First-principles data

With r²SCAN+U, we obtain for MnLiCs2O4 (Cmc2_1) (remark: without scattering by spins) a κL along a at room temperature (BTE, r2SCAN+U) of 1.45 W/m·K, a r2SCAN+U phonon thermal conductivity in the b direction at room temperature from the Boltzmann transport equation of 0.71 W/m·K, a lattice thermal conductivity along the c axis at room temperature (BTE, r2SCAN+U) of 1.00 W/m·K, a r2SCAN+U Boltzmann-transport lattice thermal conductivity κl along the highest-κ direction at room temperature of 1.45 W/m·K and an average κL at room temperature without isotope scattering (r2SCAN+U, phonon BTE) of 1.06 W/m·K.
With r²SCAN+U, we obtain for Cu2O3 (copper(III) oxide) (R-3c) (remark: without scattering by spins) a κL along a at room temperature (BTE, r2SCAN+U) of 30.66 W/m·K, a r2SCAN+U phonon thermal conductivity in the b direction at room temperature from the Boltzmann transport equation of 30.66 W/m·K, a lattice thermal conductivity along the c axis at room temperature (BTE, r2SCAN+U) of 35.28 W/m·K, a r2SCAN+U Boltzmann-transport lattice thermal conductivity κl along the highest-κ direction at room temperature of 35.28 W/m·K and an average κL at room temperature without isotope scattering (r2SCAN+U, phonon BTE) of 32.75 W/m·K.
With r²SCAN+U, we obtain for V2SrO5 (Pmmn) (remark: without scattering by spins) a κL along a at room temperature (BTE, r2SCAN+U) of 10.06 W/m·K, a r2SCAN+U phonon thermal conductivity in the b direction at room temperature from the Boltzmann transport equation of 7.10 W/m·K, a lattice thermal conductivity along the c axis at room temperature (BTE, r2SCAN+U) of 4.58 W/m·K, a r2SCAN+U Boltzmann-transport lattice thermal conductivity κl along the highest-κ direction at room temperature of 10.06 W/m·K and an average κL at room temperature without isotope scattering (r2SCAN+U, phonon BTE) of 7.27 W/m·K.
With r²SCAN+U+rVV10, we obtain for calcite-type vanadium borate (remark: without scattering by spins) a κL along a at room temperature (BTE, r2SCAN+U) of 34.40 W/m·K, a r2SCAN+U phonon thermal conductivity in the b direction at room temperature from the Boltzmann transport equation of 34.40 W/m·K, a lattice thermal conductivity along the c axis at room temperature (BTE, r2SCAN+U) of 33.17 W/m·K, an average κL at room temperature without isotope scattering (r2SCAN+U, phonon BTE) of 34.30 W/m·K and a r2SCAN+U Boltzmann-transport lattice thermal conductivity κl along the highest-κ direction at room temperature of 34.40 W/m·K.
Calculations on CaTiB2O6 (R-3) with r²SCAN+U+rVV10 yield a κL along a at room temperature (BTE, r2SCAN+U) of 11.41 W/m·K, a r2SCAN+U phonon thermal conductivity in the b direction at room temperature from the Boltzmann transport equation of 11.41 W/m·K, a lattice thermal conductivity along the c axis at room temperature (BTE, r2SCAN+U) of 6.91 W/m·K, a four-phonon scattering fraction for heat-carrying modes at room temperature from the Boltzmann transport equation with r2SCAN+U of 4.7 %, a mean free path at which the normalized cumulative κph reaches 0.5 at room temperature in r²SCAN+U BTE calculations of 24.2 nm and an average κL at room temperature without isotope scattering (r2SCAN+U, phonon BTE) of 10.05 W/m·K.
Calculations on NiC2O4 (P21/c) with r²SCAN+U (remark: without scattering by spins) yield a κL along a at room temperature (BTE, r2SCAN+U) of 13.01 W/m·K, a r2SCAN+U phonon thermal conductivity in the b direction at room temperature from the Boltzmann transport equation of 5.07 W/m·K, a lattice thermal conductivity along the c axis at room temperature (BTE, r2SCAN+U) of 6.95 W/m·K, a r2SCAN+U Boltzmann-transport lattice thermal conductivity κl along the highest-κ direction at room temperature of 13.15 W/m·K and an average κL at room temperature without isotope scattering (r2SCAN+U, phonon BTE) of 8.13 W/m·K.
Calculations on CrAlO3 (R-3) with r²SCAN+U (remark: without scattering by spins) yield a κL along a at room temperature (BTE, r2SCAN+U) of 31.86 W/m·K, a r2SCAN+U phonon thermal conductivity in the b direction at room temperature from the Boltzmann transport equation of 31.86 W/m·K, a lattice thermal conductivity along the c axis at room temperature (BTE, r2SCAN+U) of 33.64 W/m·K, a r2SCAN+U Boltzmann-transport lattice thermal conductivity κl along the highest-κ direction at room temperature of 33.64 W/m·K and an average κL at room temperature without isotope scattering (r2SCAN+U, phonon BTE) of 32.67 W/m·K.
Calculations on popovite (Cu5O10As2) with r²SCAN+U (remark: without scattering by spins) yield a κL along a at room temperature (BTE, r2SCAN+U) of 3.69 W/m·K, a r2SCAN+U phonon thermal conductivity in the b direction at room temperature from the Boltzmann transport equation of 2.80 W/m·K, a lattice thermal conductivity along the c axis at room temperature (BTE, r2SCAN+U) of 2.66 W/m·K, a r2SCAN+U Boltzmann-transport lattice thermal conductivity κl along the highest-κ direction at room temperature of 4.34 W/m·K and an average κL at room temperature without isotope scattering (r2SCAN+U, phonon BTE) of 2.91 W/m·K.
With r²SCAN+U, we obtain for Ca6YMnB6O18 (P-1) (remark: without scattering by spins) a κL along a at room temperature (BTE, r2SCAN+U) of 1.19 W/m·K, a r2SCAN+U phonon thermal conductivity in the b direction at room temperature from the Boltzmann transport equation of 1.28 W/m·K, a lattice thermal conductivity along the c axis at room temperature (BTE, r2SCAN+U) of 1.15 W/m·K, a r2SCAN+U Boltzmann-transport lattice thermal conductivity κl along the highest-κ direction at room temperature of 1.41 W/m·K and an average κL at room temperature without isotope scattering (r2SCAN+U, phonon BTE) of 1.26 W/m·K.
Calculations on Li2NiF4 (Imma) with r²SCAN+U (remark: without scattering by spins) yield a κL along a at room temperature (BTE, r2SCAN+U) of 5.13 W/m·K, a r2SCAN+U phonon thermal conductivity in the b direction at room temperature from the Boltzmann transport equation of 9.74 W/m·K, a lattice thermal conductivity along the c axis at room temperature (BTE, r2SCAN+U) of 5.68 W/m·K, a r2SCAN+U Boltzmann-transport lattice thermal conductivity κl along the highest-κ direction at room temperature of 9.74 W/m·K and an average κL at room temperature without isotope scattering (r2SCAN+U, phonon BTE) of 6.90 W/m·K.
Calculations on VLiSiO4 (Cmcm) with r²SCAN+U (remark: without scattering by spins) yield a κL along a at room temperature (BTE, r2SCAN+U) of 17.90 W/m·K, a r2SCAN+U phonon thermal conductivity in the b direction at room temperature from the Boltzmann transport equation of 18.92 W/m·K, a lattice thermal conductivity along the c axis at room temperature (BTE, r2SCAN+U) of 18.25 W/m·K, a r2SCAN+U Boltzmann-transport lattice thermal conductivity κl along the highest-κ direction at room temperature of 18.92 W/m·K and an average κL at room temperature without isotope scattering (r2SCAN+U, phonon BTE) of 18.45 W/m·K.
Calculations on MnBO3 (C2/c) with r²SCAN+U (remark: without scattering by spins) yield a κL along a at room temperature (BTE, r2SCAN+U) of 12.37 W/m·K, a r2SCAN+U phonon thermal conductivity in the b direction at room temperature from the Boltzmann transport equation of 20.89 W/m·K, a lattice thermal conductivity along the c axis at room temperature (BTE, r2SCAN+U) of 8.59 W/m·K, a r2SCAN+U Boltzmann-transport lattice thermal conductivity κl along the highest-κ direction at room temperature of 20.89 W/m·K and an average κL at room temperature without isotope scattering (r2SCAN+U, phonon BTE) of 15.63 W/m·K.
Calculations on TiCl2F (Immm) with r²SCAN+U+rVV10 (remark: without scattering by spins) yield a κL along a at room temperature (BTE, r2SCAN+U) of 10.78 W/m·K, a r2SCAN+U phonon thermal conductivity in the b direction at room temperature from the Boltzmann transport equation of 12.07 W/m·K, a lattice thermal conductivity along the c axis at room temperature (BTE, r2SCAN+U) of 1.07 W/m·K, an average κL at room temperature without isotope scattering (r2SCAN+U, phonon BTE) of 8.11 W/m·K and a r2SCAN+U Boltzmann-transport lattice thermal conductivity κl along the highest-κ direction at room temperature of 12.07 W/m·K.
Calculations on Ca3Mg2FeC6O18 (P-1) with r²SCAN+U (remark: without scattering by spins) yield a κL along a at room temperature (BTE, r2SCAN+U) of 5.04 W/m·K, a r2SCAN+U phonon thermal conductivity in the b direction at room temperature from the Boltzmann transport equation of 4.43 W/m·K, a lattice thermal conductivity along the c axis at room temperature (BTE, r2SCAN+U) of 4.16 W/m·K, a r2SCAN+U Boltzmann-transport lattice thermal conductivity κl along the highest-κ direction at room temperature of 5.04 W/m·K and an average κL at room temperature without isotope scattering (r2SCAN+U, phonon BTE) of 4.59 W/m·K.
With r²SCAN+U, we obtain for orthorhombic sodium manganese dioxide (remark: without scattering by spins) a κL along a at room temperature (BTE, r2SCAN+U) of 24.35 W/m·K, a r2SCAN+U phonon thermal conductivity in the b direction at room temperature from the Boltzmann transport equation of 6.49 W/m·K, a lattice thermal conductivity along the c axis at room temperature (BTE, r2SCAN+U) of 6.28 W/m·K, a r2SCAN+U Boltzmann-transport lattice thermal conductivity κl along the highest-κ direction at room temperature of 24.35 W/m·K and an average κL at room temperature without isotope scattering (r2SCAN+U, phonon BTE) of 12.38 W/m·K.
Calculations on GaMoO3 (C2/c) with r²SCAN+U (remark: without scattering by spins) yield a κL along a at room temperature (BTE, r2SCAN+U) of 15.07 W/m·K, a r2SCAN+U phonon thermal conductivity in the b direction at room temperature from the Boltzmann transport equation of 11.83 W/m·K, a lattice thermal conductivity along the c axis at room temperature (BTE, r2SCAN+U) of 17.41 W/m·K, a r2SCAN+U Boltzmann-transport lattice thermal conductivity κl along the highest-κ direction at room temperature of 17.46 W/m·K and an average κL at room temperature without isotope scattering (r2SCAN+U, phonon BTE) of 14.72 W/m·K.
Experiment gives Fe2SiO4 (Pnma) a thermal conductivity of 3 W/(m K) (polycrystal, 94% dense, 295 K, quoted from Takeda et al.) and a thermal conductivity of 3.16 W/(m K) (fayalite). Calculations on fayalite (iron orthosilicate) with r²SCAN+U (remark: without scattering by spins) yield a κL along a at room temperature (BTE, r2SCAN+U) of 2.29 W/m·K, a r2SCAN+U phonon thermal conductivity in the b direction at room temperature from the Boltzmann transport equation of 5.15 W/m·K, a lattice thermal conductivity along the c axis at room temperature (BTE, r2SCAN+U) of 4.75 W/m·K, a r2SCAN+U Boltzmann-transport lattice thermal conductivity κl along the highest-κ direction at room temperature of 5.15 W/m·K and an average κL at room temperature without isotope scattering (r2SCAN+U, phonon BTE) of 4.09 W/m·K.
Calculations on V4YGd3O16 (C222) with r²SCAN+U (remark: without scattering by spins) yield a κL along a at room temperature (BTE, r2SCAN+U) of 7.39 W/m·K, a r2SCAN+U phonon thermal conductivity in the b direction at room temperature from the Boltzmann transport equation of 6.05 W/m·K, a lattice thermal conductivity along the c axis at room temperature (BTE, r2SCAN+U) of 5.89 W/m·K, a r2SCAN+U Boltzmann-transport lattice thermal conductivity κl along the highest-κ direction at room temperature of 7.39 W/m·K and an average κL at room temperature without isotope scattering (r2SCAN+U, phonon BTE) of 6.46 W/m·K.
With r²SCAN+U, we obtain for Ni9ZnO10 (P-1) (remark: without scattering by spins) a κL along a at room temperature (BTE, r2SCAN+U) of 21.13 W/m·K, a r2SCAN+U phonon thermal conductivity in the b direction at room temperature from the Boltzmann transport equation of 22.29 W/m·K, a lattice thermal conductivity along the c axis at room temperature (BTE, r2SCAN+U) of 20.02 W/m·K, a r2SCAN+U Boltzmann-transport lattice thermal conductivity κl along the highest-κ direction at room temperature of 22.33 W/m·K and an average κL at room temperature without isotope scattering (r2SCAN+U, phonon BTE) of 21.59 W/m·K.
Calculations on VO (Pmmn) with r²SCAN+U (remark: without scattering by spins) yield a κL along a at room temperature (BTE, r2SCAN+U) of 73.61 W/m·K, a r2SCAN+U phonon thermal conductivity in the b direction at room temperature from the Boltzmann transport equation of 62.40 W/m·K, a lattice thermal conductivity along the c axis at room temperature (BTE, r2SCAN+U) of 55.67 W/m·K, a r2SCAN+U Boltzmann-transport lattice thermal conductivity κl along the highest-κ direction at room temperature of 73.61 W/m·K and an average κL at room temperature without isotope scattering (r2SCAN+U, phonon BTE) of 63.94 W/m·K.
With r²SCAN+U, we obtain for SrNi2P2O8 (P-1) (remark: without scattering by spins) a κL along a at room temperature (BTE, r2SCAN+U) of 2.85 W/m·K, a r2SCAN+U phonon thermal conductivity in the b direction at room temperature from the Boltzmann transport equation of 2.00 W/m·K, a lattice thermal conductivity along the c axis at room temperature (BTE, r2SCAN+U) of 2.11 W/m·K, a r2SCAN+U Boltzmann-transport lattice thermal conductivity κl along the highest-κ direction at room temperature of 2.95 W/m·K and an average κL at room temperature without isotope scattering (r2SCAN+U, phonon BTE) of 2.36 W/m·K.
Calculations on CuWO3F2 (P21/m) with r²SCAN+U (remark: without scattering by spins) yield a κL along a at room temperature (BTE, r2SCAN+U) of 3.82 W/m·K, a r2SCAN+U phonon thermal conductivity in the b direction at room temperature from the Boltzmann transport equation of 2.23 W/m·K, a lattice thermal conductivity along the c axis at room temperature (BTE, r2SCAN+U) of 3.85 W/m·K, a r2SCAN+U Boltzmann-transport lattice thermal conductivity κl along the highest-κ direction at room temperature of 4.45 W/m·K and an average κL at room temperature without isotope scattering (r2SCAN+U, phonon BTE) of 3.15 W/m·K.
Calculations on Sr2VO9P2 (Cc) with r²SCAN+U (remark: without scattering by spins) yield a κL along a at room temperature (BTE, r2SCAN+U) of 2.15 W/m·K, a r2SCAN+U phonon thermal conductivity in the b direction at room temperature from the Boltzmann transport equation of 1.70 W/m·K, a lattice thermal conductivity along the c axis at room temperature (BTE, r2SCAN+U) of 2.09 W/m·K, a r2SCAN+U Boltzmann-transport lattice thermal conductivity κl along the highest-κ direction at room temperature of 2.21 W/m·K and an average κL at room temperature without isotope scattering (r2SCAN+U, phonon BTE) of 1.92 W/m·K.
Calculations on ScMnBi2O6 (C2/c) with r²SCAN+U (remark: without scattering by spins) yield a κL along a at room temperature (BTE, r2SCAN+U) of 2.48 W/m·K, a r2SCAN+U phonon thermal conductivity in the b direction at room temperature from the Boltzmann transport equation of 1.97 W/m·K, a lattice thermal conductivity along the c axis at room temperature (BTE, r2SCAN+U) of 2.59 W/m·K, a r2SCAN+U Boltzmann-transport lattice thermal conductivity κl along the highest-κ direction at room temperature of 2.59 W/m·K and an average κL at room temperature without isotope scattering (r2SCAN+U, phonon BTE) of 2.34 W/m·K.
Experiment gives GeO2 (P42/mnm) a thermal conductivity of 52.9 W/(m K) (film, 1100 nm, along c, 300 K, time-domain thermoreflectance). With r²SCAN+U, we obtain for GeO2 (germanium dioxide) (P-31m) a κL along a at room temperature (BTE, r2SCAN+U) of 20.79 W/m·K, a r2SCAN+U phonon thermal conductivity in the b direction at room temperature from the Boltzmann transport equation of 20.79 W/m·K, a lattice thermal conductivity along the c axis at room temperature (BTE, r2SCAN+U) of 24.38 W/m·K, a r2SCAN+U Boltzmann-transport lattice thermal conductivity κl along the highest-κ direction at room temperature of 24.38 W/m·K, a mean free path at which the normalized cumulative κph reaches 0.5 at room temperature in r²SCAN+U BTE calculations of 59.5 nm and an average κL at room temperature without isotope scattering (r2SCAN+U, phonon BTE) of 22.75 W/m·K.
Experimentally, CuFeO2 (R-3m) has a thermal conductivity of 6 W/(m K) (304 K) and a thermal conductivity of 8.6 W/(m K) (301 K). With r²SCAN+U+rVV10, we obtain for delafossite cuprous ferrite (remark: without scattering by spins) a κL along a at room temperature (BTE, r2SCAN+U) of 18.14 W/m·K, a r2SCAN+U phonon thermal conductivity in the b direction at room temperature from the Boltzmann transport equation of 18.14 W/m·K, a lattice thermal conductivity along the c axis at room temperature (BTE, r2SCAN+U) of 35.01 W/m·K, an average κL at room temperature without isotope scattering (r2SCAN+U, phonon BTE) of 24.11 W/m·K and a largest eigenvalue of the κ_lat tensor (r2SCAN+U+vdW, T = 300 K) of 35.01 W/m·K.
Calculations on CuMnCl3 (R-3) with r²SCAN+U+rVV10 (remark: without scattering by spins) yield a κL along a at room temperature (BTE, r2SCAN+U) of 2.28 W/m·K, a r2SCAN+U phonon thermal conductivity in the b direction at room temperature from the Boltzmann transport equation of 2.28 W/m·K, a lattice thermal conductivity along the c axis at room temperature (BTE, r2SCAN+U) of 0.82 W/m·K, an average κL at room temperature without isotope scattering (r2SCAN+U, phonon BTE) of 1.80 W/m·K and a r2SCAN+U Boltzmann-transport lattice thermal conductivity κl along the highest-κ direction at room temperature of 2.28 W/m·K.
Calculations on β-UNiO4 with r²SCAN+U (remark: without scattering by spins) yield a κL along a at room temperature (BTE, r2SCAN+U) of 7.23 W/m·K, a r2SCAN+U phonon thermal conductivity in the b direction at room temperature from the Boltzmann transport equation of 7.25 W/m·K, a lattice thermal conductivity along the c axis at room temperature (BTE, r2SCAN+U) of 5.84 W/m·K, a r2SCAN+U Boltzmann-transport lattice thermal conductivity κl along the highest-κ direction at room temperature of 7.25 W/m·K and an average κL at room temperature without isotope scattering (r2SCAN+U, phonon BTE) of 6.79 W/m·K.
Calculations on FeSO4 (Pnma) with r²SCAN+U (remark: without scattering by spins) yield a κL along a at room temperature (BTE, r2SCAN+U) of 2.89 W/m·K, a r2SCAN+U phonon thermal conductivity in the b direction at room temperature from the Boltzmann transport equation of 2.32 W/m·K, a lattice thermal conductivity along the c axis at room temperature (BTE, r2SCAN+U) of 2.32 W/m·K, a r2SCAN+U Boltzmann-transport lattice thermal conductivity κl along the highest-κ direction at room temperature of 2.89 W/m·K and an average κL at room temperature without isotope scattering (r2SCAN+U, phonon BTE) of 2.53 W/m·K.
With r²SCAN+U, we obtain for Zn2Ge3O8 (P6_3mc) a κL along a at room temperature (BTE, r2SCAN+U) of 12.39 W/m·K, a r2SCAN+U phonon thermal conductivity in the b direction at room temperature from the Boltzmann transport equation of 12.39 W/m·K, a lattice thermal conductivity along the c axis at room temperature (BTE, r2SCAN+U) of 7.99 W/m·K, a r2SCAN+U Boltzmann-transport lattice thermal conductivity κl along the highest-κ direction at room temperature of 12.39 W/m·K, a mean free path at which the normalized cumulative κph reaches 0.5 at room temperature in r²SCAN+U BTE calculations of 56.1 nm and an average κL at room temperature without isotope scattering (r2SCAN+U, phonon BTE) of 11.13 W/m·K.
Calculations on WVO4 (C2/m) with r²SCAN+U (remark: without scattering by spins) yield a κL along a at room temperature (BTE, r2SCAN+U) of 6.62 W/m·K, a r2SCAN+U phonon thermal conductivity in the b direction at room temperature from the Boltzmann transport equation of 10.22 W/m·K, a lattice thermal conductivity along the c axis at room temperature (BTE, r2SCAN+U) of 7.46 W/m·K, a r2SCAN+U Boltzmann-transport lattice thermal conductivity κl along the highest-κ direction at room temperature of 10.22 W/m·K and an average κL at room temperature without isotope scattering (r2SCAN+U, phonon BTE) of 8.13 W/m·K.
With r²SCAN+U, we obtain for LTT NiLa2O4 (remark: without scattering by spins) a κL along a at room temperature (BTE, r2SCAN+U) of 2.76 W/m·K, a r2SCAN+U phonon thermal conductivity in the b direction at room temperature from the Boltzmann transport equation of 2.76 W/m·K, a lattice thermal conductivity along the c axis at room temperature (BTE, r2SCAN+U) of 2.90 W/m·K, a r2SCAN+U Boltzmann-transport lattice thermal conductivity κl along the highest-κ direction at room temperature of 2.90 W/m·K and an average κL at room temperature without isotope scattering (r2SCAN+U, phonon BTE) of 2.82 W/m·K.